Simulation summary

Q: What does DFT-PBE give for a sheet of GeSSe?
A: The electron affinity (EA) is 5.8 eV.

Task: estimate the vdW-DF-cx result for SrLaGaO4 [I4mm] (+0.75% biaxial strain in the (110) plane).
Answer: volume 13 Å³ per atom

Task: estimate the DFT (LDA) result for trigonal PbTiCSe [P3m1, no. 156].
Answer: formation energy from the elements 0.0 eV/atom

Q: What does HSE06@PBE give for orthorhombic ordered Mg0.5Zn0.5O [Imma, no. 74]?
A: The calculated band gap E_g is 4.0 eV.
As measured, Mg0.5Zn0.5O (alloy, P63mc) has a band gap of 4.5 eV (film).